## K3Ag3Sb2 (No. 166), point defect Bi_Sb, 1-in-8 replacement
MS1 results
calculated width of the largest electronic gap close to E_F: 1.400 eV
calculated ε(lowest unoccupied) − ε(highest occupied): 1.400 eV

## InGa3Al2As6 (P1), Sn substituting for In, 1 in 4
r2SCAN+D3(BJ) results
calculated width of the largest electronic gap close to E_F: 0.971 eV
calculated ε(lowest unoccupied) − ε(highest occupied): 0.000 eV

## cesium hexachlororuthenate (No. 225), point defect Rb_Cs, 1-in-8 replacement
M06-SX results
remark: doubtful
calculated width of the largest electronic gap close to E_F: 2.157 eV

## manganese metagermanate (No. 63), neutral point defect V_Ge, 30-atom supercell
HSE06 results
remark: not the ground state
calculated width of the largest electronic gap close to E_F: 1.908 eV
calculated ε(lowest unoccupied) − ε(highest occupied): 1.908 eV
net spin magnetic moment per cell: 26 μ_B
largest atomic spin magnetic moment: 4.602 μ_B

## Al4P3As (No. 25), neutral point defect As_P (site 1 of 2), 32-atom supercell
DD-r2SCANH results
calculated width of the largest electronic gap close to E_F: 2.313 eV
calculated ε(lowest unoccupied) − ε(highest occupied): 2.313 eV

## CdZn4O5 (Imm2), N substituting for O (next to 2 Cd and 2 Zn), 1 in 15
HISS results
calculated width of the largest electronic gap close to E_F: 2.635 eV
calculated ε(lowest unoccupied) − ε(highest occupied): 2.635 eV
net spin magnetic moment per cell: 1 μ_B
largest atomic spin magnetic moment: 0.679 μ_B

## ZrSiO4 (I41/amd), Ce substituting for Zr, 1 in 6
HSE06 results
calculated width of the largest electronic gap close to E_F: 3.935 eV
calculated ε(lowest unoccupied) − ε(highest occupied): 3.935 eV
observed: undoped ZrSiO4 (I41/amd): band gap = 7.1 eV (estimate from synchrotron-excited luminescence spectra)

## Ge4SSe3, point defect Te_Se (site 1 of 2) in a sheet, dopant: Te, 16.7%
HSEsol results
calculated width of the largest electronic gap close to E_F: 1.254 eV
calculated ε(lowest unoccupied) − ε(highest occupied): 1.254 eV

## Ga5Al3P5As3 (No. 6), point defect S_P (site 5 of 5), 1-in-10 replacement
r2SCAN+D4 results
calculated width of the largest electronic gap close to E_F: 0.277 eV
calculated ε(lowest unoccupied) − ε(highest occupied): 0.000 eV

## Ga2SSe2 (No. 44)
evGW0@PBEsol results
calculated width of the largest electronic gap close to E_F: 2.460 eV
calculated ε(lowest unoccupied) − ε(highest occupied): 2.460 eV

## W3MoSe5Te3 (P1), Cl substituting for Te (next to 3 W), 1 in 12
rVV10 results
remark: doubtful: it relaxed to a cell whose proportions differ from the given one's by over 8%
calculated width of the largest electronic gap close to E_F: 0.739 eV
calculated ε(lowest unoccupied) − ε(highest occupied): 0.000 eV

## AgS2 (Cc)
WC results
calculated width of the largest electronic gap close to E_F: 1.483 eV
calculated ε(lowest unoccupied) − ε(highest occupied): 1.483 eV

## BeSiP2 (No. 122), point defect Au_Be, 1-in-16 replacement
r²SCAN results
calculated width of the largest electronic gap close to E_F: 1.193 eV
calculated ε(lowest unoccupied) − ε(highest occupied): 0.000 eV

## beta-CuCNS (No. 186), point defect I_S, 1-in-8 replacement
DD-RSH-CAM results
remark: doubtful
calculated width of the largest electronic gap close to E_F: 2.522 eV
observed: undoped CuCNS (P63mc): band gap = 3.6 eV

## YZnSbO (No. 129), neutral point defect V_Y, 32-atom supercell
WC results
calculated width of the largest electronic gap close to E_F: 0.532 eV
calculated ε(lowest unoccupied) − ε(highest occupied): 0.000 eV

## Na2CaGeBr6 (R3), Se substituting for Br (site 1 of 2), 1 in 18
revPBE0 results
calculated width of the largest electronic gap close to E_F: 2.853 eV
calculated ε(lowest unoccupied) − ε(highest occupied): 1.831 eV
net spin magnetic moment per cell: 1 μ_B
largest atomic spin magnetic moment: 0.231 μ_B

## La2YLuO6 (No. 146), neutral point defect Y_La (site 1 of 2), 30-atom supercell
r²SCAN results
calculated width of the largest electronic gap close to E_F: 4.412 eV
calculated ε(lowest unoccupied) − ε(highest occupied): 4.412 eV

## In2GaAl4P7 (No. 8), neutral point defect Ga_Al (site 3 of 4), 28-atom supercell
HSE06 results
calculated width of the largest electronic gap close to E_F: 2.158 eV
calculated ε(lowest unoccupied) − ε(highest occupied): 2.158 eV

## NaAuPbSe2 (No. 2)
BLYP results
calculated width of the largest electronic gap close to E_F: 1.024 eV
calculated ε(lowest unoccupied) − ε(highest occupied): 1.024 eV

## alpha-quartz germanium oxide, point defect Ni_Ge, dopant: Ni, 11.1%
HSE06 results
calculated width of the largest electronic gap close to E_F: 1.565 eV
calculated ε(lowest unoccupied) − ε(highest occupied): 1.565 eV
net spin magnetic moment per cell: 4 μ_B
largest atomic spin magnetic moment: 2.197 μ_B
observed: undoped GeO2 (hexagonal, quartz type, P3121): band gap = 6.6 eV

## monoclinic Cu2SiS3, point defect Sb_Si, dopant: Sb, 25%
HSE06 results
calculated width of the largest electronic gap close to E_F: 2.123 eV
calculated ε(lowest unoccupied) − ε(highest occupied): 0.000 eV
observed: undoped Cu2SiS3 (Cc): band gap = 2.56 eV (powder)

## SrBiO3 (No. 15), point defect Sn_Bi (site 2 of 2), 1-in-8 replacement
SCAN results
calculated width of the largest electronic gap close to E_F: 0.751 eV
calculated ε(lowest unoccupied) − ε(highest occupied): 0.000 eV

## CrAlF6 (R-3), neutral Al vacancy, 32-atom cell
GGA-PBEsol results
calculated width of the largest electronic gap close to E_F: 1.253 eV
calculated ε(lowest unoccupied) − ε(highest occupied): 0.000 eV

## scheelite-type SrMoO4 (I41/a), Ce substituting for Sr, 1 in 4
optB86b-vdW+U+SOC results
remark: doubtful
calculated width of the largest electronic gap close to E_F: 1.918 eV